Simulation summary

| crystal | space group | method | mean atomic volume [Å³ per atom] | experiment |
|---|---|---|---|---|
| zinc-blende indium(III) phosphide | - | PBEsol+D3 | 24.8 | volume = 25.03 Å³/atom (diffraction) |
| TiVSi2 | Cmmm, no. 65 | PET-OMat-S (machine-learned potential) | 13.8 | - |
| Ga2Al3As4Sb | R3m, no. 160 | PET-OMAD-S (machine-learned potential) | 24.0 | - |
| dicesium trisulfide | Cmc2_1, no. 36 | PBEsol | 33.0 | volume = 34.21 Å³/atom (diffraction) |
| corundum-type gallia | - | PBE+D3(BJ) | 10.1 | Ga2O3 (C2/m): volume = 10.44 Å³/atom (273 K, diffraction) |
| wurtzite cadmium selenide | P6_3mc, no. 186 | PBE | 29.8 | volume = 28.05 Å³/atom (diffraction) |
| ordered Si0.5Ge0.5O2 | C222_1, no. 20 | PBEsol | 14.6 | - |
| PtCoOSe | R3m, no. 160 | SevenNet-l3i5 (machine-learned potential) | 14.2 | - |